Computed values

formula  symmetry  case  functional  remark  EA [eV]  experiment
zirconium disulfide (ZrS₂)  Pca2₁  (100) surface, 6.4 Å thick layer  PBEsol  -  3.13  -
rocksalt sodium bromide  Fm-3m  (110) surface, 4.3 Å thick layer  PBE  -  2.33  NaBr (Fm-3m): electron affinity = 0.4 eV (experimental parameter quoted from the review by Poole et al.)
AlAs₂In₂Sb  P3m1  (11-20) surface, 8.7 Å thick layer  PBE  -  3.95  -
SeTeZr  P3m1  atomically thin sheet, number of layers: 2  r2SCAN+D3(BJ)  -  4.96  -
cadmium sulfide (CdS)  -  (11-20) slab, ca. 8 Å thick  LDA  -  4.57  -
tetragonal zircon bismuth vanadate  I4₁/amd  (110) surface, 7.7 Å thick layer  PBEsol  -  5.28  -
ordered In₀.₅Ga₀.₅Te  -  atomically thin sheet  PBE+D4  doubtful  3.83  -
wurtzite InAs  P63mc  (10-10) surface, 7.4 Å film  PBE  -  3.97  InAs (F-43m): electron affinity = 4.9 eV